We ran r²SCAN+D3(BJ) on the Sr_La defect in Ba2LaRuO6 (space group P-1) (1 of 4 replaced) (remark: not the ground state) and found that its theoretical largest E_g near the Fermi energy is 0.834 eV and its theoretical E_gap (HOMO-LUMO) is 0.000 eV.
We ran HSE on the neutral V_N defect (next to 4 Al and 2 Sc) in Sc3InAl2N6 (space group P2/m) (24-atom simulation cell) and found that its theoretical largest E_g near the Fermi energy is 0.666 eV and its theoretical E_gap (HOMO-LUMO) is 0.000 eV.
We ran r²SCAN+rVV10 on the neutral V_O defect (next to 2 Hf and 2 Zn) in Zn4HfSnO8 (space group P2/m) (28-atom simulation cell) and found that its theoretical largest E_g near the Fermi energy is 1.888 eV and its theoretical E_gap (HOMO-LUMO) is 1.888 eV.
Experiment gives undoped Rb2TeBr6 (Fm-3m) an optical gap of 2.07 eV (powder, UV-visible absorption edge). When the Se_Br defect (1-fold site) in Rb2TeBr6 (space group I4/m) (1 of 24 replaced) is calculated with HSE, the theoretical largest E_g near the Fermi energy is 1.796 eV, the theoretical E_gap (HOMO-LUMO) is 0.680 eV, the cell spin magnetic moment is 1 μ_B and the highest spin moment of any atom is 0.231 μ_B.